First-principles data

According to PBEsol+D3, Al2PBr (space group R3m) has a mean atomic volume of 25.0 Å³ per atom.

According to PBE, TiTaGe2 (space group R-3m) has a mean atomic volume of 17.8 Å³ per atom.

At the PBE+D3 level, In2SeS (space group R3m) shows a mean atomic volume of 28.4 Å³ per atom.

According to PBEsol, galena (PbS) has a mean atomic volume of 26.2 Å³ per atom. When PbS (Fm-3m) is measured, the volume is 25.86 Å³/atom (120 K, diffraction).